La10OSe14 (I41/acd): calculated and measured properties

### Lattice constant c
| source | value | notes |
|---|---|---|
| lab | 21.014 Å | 153 K, diffraction |
| lab | 21.065 Å | 293 K, diffraction |
| DFT (PBE) | 21.19 Å | calculated |
| HSE06 hybrid DFT | 21.08 Å | calculated |
| BLYP | 21.69 Å | calculated |
| PBE0 | 21.09 Å | calculated |
| LAK | 21.53 Å | calculated |
| BEEF-vdW | 21.31 Å | calculated |
| revTPSS | 21 Å | calculated |
| DFT (PBEsol) | 20.82 Å | calculated |
| HSEsol | 20.86 Å | calculated |
| rev-vdW-DF2 | 21.01 Å | calculated |
| DFT-LDA | 20.65 Å | calculated |
| r2SCAN meta-GGA | 21.17 Å | calculated |
| r2SCAN+D4 | 21.09 Å | calculated |
| optB88-vdW | 21.14 Å | calculated |

### Lattice constant a
| source | value | notes |
|---|---|---|
| lab | 15.888 Å | 153 K, diffraction |
| lab | 15.92 Å | 293 K, diffraction |
| rev-vdW-DF2 | 15.89 Å | calculated |
| r2SCAN+D3 | 15.91 Å | calculated |
| PBE+D3 | 15.8 Å | calculated |
| revPBE | 16.12 Å | calculated |
| rVV10 | 16.12 Å | calculated |
| AM05 | 15.79 Å | calculated |
| HSE06 hybrid DFT | 15.95 Å | calculated |
| DFT-LDA | 15.63 Å | calculated |
| r2SCAN meta-GGA | 16 Å | calculated |
| DFT (PBE) | 16 Å | calculated |
| revPBE+D3 | 15.74 Å | calculated |
| PBE0 | 15.95 Å | calculated |
| BEEF-vdW | 16.09 Å | calculated |
| DFT (PBEsol) | 15.76 Å | calculated |

### Volume
| source | value | notes |
|---|---|---|
| lab | 26.70 Å³/atom | 293 K, diffraction |
| lab | 26.52 Å³/atom | 153 K, diffraction |
| DFT (PBE) | 27.13 Å³/atom | calculated |
| r2SCANh | 27.03 Å³/atom | calculated |
| vdW-DF3-opt2 | 26.38 Å³/atom | calculated |
| DFT-LDA | 25.23 Å³/atom | calculated |
| optB88-vdW | 26.98 Å³/atom | calculated |
| AM05 | 26 Å³/atom | calculated |
| r2SCAN+D4 | 26.82 Å³/atom | calculated |
| DFT (PBEsol) | 25.86 Å³/atom | calculated |
| revTPSS | 26.63 Å³/atom | calculated |
| rev-vdW-DF2 | 26.53 Å³/atom | calculated |
| r2SCAN meta-GGA | 27.1 Å³/atom | calculated |
| BEEF-vdW | 27.6 Å³/atom | calculated |
| PBE0 | 26.82 Å³/atom | calculated |
| HSE06 hybrid DFT | 26.8 Å³/atom | calculated |